{"compound": "Ti5Ge3", "space_group": "P63/mcm", "method": "r2SCAN+D4", "a-axis length [Å]": 7.534, "c lattice constant [Å]": 5.180, "measured": "a = 7.552, c = 5.234 Å (Mn5Si3 type (D8_8), X-ray diffraction)"}
{"compound": "CuAl2O4", "space_group": "Fd-3m", "method": "HSEsol", "a-axis length [Å]": 8.025, "measured": "a = 8.079 Å (X-ray diffraction)"}
{"compound": "Na2Be4(B2O5)(BO3)2", "space_group": "P1", "method": "LAK", "a-axis length [Å]": 8.854, "b [Å]": 12.727, "c lattice constant [Å]": 15.247, "α [degrees]": 90.02, "interaxial angle β [degrees]": 89.98, "unit cell angle ∠(a, b) [degrees]": 69.55}
{"compound": "BiTeI", "space_group": "P3m1", "method": "DFT (PBEsol)", "a-axis length [Å]": 4.338, "c lattice constant [Å]": 6.874, "measured": "a = 4.31, c = 6.83 Å (CdI2 type (C6))"}
{"compound": "Eu3In2P4", "space_group": "Pnnm", "method": "revPBE+D3", "a-axis length [Å]": 6.346, "b [Å]": 15.735, "c lattice constant [Å]": 4.249, "measured": "a = 6.699, b = 16.097, c = 4.271 Å (90 K, diffraction, on the paper's own axes)"}
{"compound": "Nd2Te3", "space_group": "Pnma", "method": "RPBE", "a-axis length [Å]": 12.475, "b [Å]": 4.480, "c lattice constant [Å]": 12.214, "measured": "a = 12.186, b = 4.387, c = 11.869 Å (153 K, diffraction, on the paper's own axes)"}
{"compound": "rock-salt EuS", "space_group": "Fm-3m", "method": "BLYP", "a-axis length [Å]": 5.989, "measured": "a = 5.96 Å (NaCl type)"}
{"compound": "Fe2BP3O12", "space_group": "P63/m", "method": "DFT (PBE)", "a-axis length [Å]": 8.150, "c lattice constant [Å]": 7.534, "measured": "a = 8.035, c = 7.416 Å (hexagonal, single crystal)"}
{"compound": "GdMnO3", "space_group": "Pnma", "method": "r2SCAN+D4", "a-axis length [Å]": 5.813, "b [Å]": 7.440, "c lattice constant [Å]": 5.317, "measured": "a = 5.318, b = 5.866, c = 7.431 Å (orthorhombic distorted perovskite (Pbnm), single crystal, Pbnm setting, on the paper's own axes)"}
{"compound": "Cs2SO4", "space_group": "Pnma", "method": "B3LYP", "a-axis length [Å]": 8.456, "b [Å]": 6.389, "c lattice constant [Å]": 11.251, "measured": "a = 8.239, b = 6.256, c = 10.937 Å (diffraction, on the paper's own axes)"}
{"compound": "D03-ordered Fe3Al", "method": "HSEsol", "a-axis length [Å]": 5.820, "measured": "a = 5.792 Å (BiF3 type (D03))"}
{"compound": "orthorhombic perovskite TbFeO3", "method": "revPBE", "a-axis length [Å]": 5.699, "b [Å]": 7.727, "c lattice constant [Å]": 5.346, "measured": "a = 5.598, b = 7.642, c = 5.329 Å (powder XRD, on the paper's own axes)"}